First-principles data

| Formula | Symmetry | Method | Result | observed |
|---|---|---|---|---|
| open-framework silicon (Si24) | Cmcm | LDA | volume 21.1 Å3/atom | Si (Fd-3m): volume = 20.02 Å³/atom (diffraction) |
| TiSnMg2O6 | Pmm2 | SevenNet-l3i5+D3(BJ) (machine-learned potential) | softest optical mode frequency at q = 0 (negative if unstable) -121.0 cm^-1 | - |